Computed values

formula  symmetry  method  volume [Å³ per atom]  measured
SrCaMg4Ag8  P4/mmm  PET-OMat-S (machine-learned potential)  21.4  -
Ag7Cu3  #123  MACE-MPA-0 (machine-learned potential)  16.2  -
Ti5VRh6  #71  GGA-PBEsol  14.2  -
Cs3RbRhO4  #8  r²SCAN  23.8  -
LuHOS  #11  MS-PBEl  14.8  -
Ru2PdNi3GeSi2  #38  PET-OMat-S (machine-learned potential)  12.7  -
RuB  #187  r²SCAN  10.1  -
NbMo4PtAl2  Pm  r2SCAN+D3(BJ)  15.3  -
FeTi2Si2  C2/m  r²SCAN  13.8  -
AuAsO4  #15  r²SCAN  15.3  -
Ca2Cu4SiAs3  #115  MACE-MPA-0 (machine-learned potential)  17.6  -
SrMgAl3Si  #156  vdW-DF2  22.8  -
SrMgZnGa2  I-4m2  MACE-MPA-0 (machine-learned potential)  22.8  -
Mg2Hg2SeS3  #6  r²SCAN  25.1  -
HgMg2S2Te  #156  HSE  26.8  -
ZrAg4  #12  LDA  16.9  -
Mg3La4Sc  #123  r²SCAN  31.4  -
GaCuO2  #63  GGA-PBEsol  10.9  GaCuO2 (R-3m): volume 11.32 Å³/atom (diffraction)
Sc2Ti6AsP3  #38  GGA-PBEsol  15.4  -
In8SiGe3O4  C2  r²SCAN  21.6  -
AmOCl  #129  r²SCAN  18.3  volume 18.08 Å³/atom (diffraction)
SrTlO2Br  #11  HSE  25.0  -
Hf4Zr2FeAs2  #38  PET-OMat-S (machine-learned potential)  19.0  -
YPt2Ga  #194  SevenNet-l3i5 (machine-learned potential)  19.1  -
Pd6Pt2In  Immm  GGA-PBEsol  15.1  -
Ba2ZnAsSb  #36  GGA-PBEsol  32.2  -
SrTl2As2  #12  r²SCAN  30.3  -
RbZnAuTe2  #67  GGA-PBEsol  32.2  -
Sc4AsTe3Se  #8  r²SCAN  25.8  -
Hf5W  Cmmm  GGA-PBEsol  20.5  -
CuTi2Si2  #12  PET-OMat-S (machine-learned potential)  14.4  -
BaBiSb  C2/c  HSE  34.5  -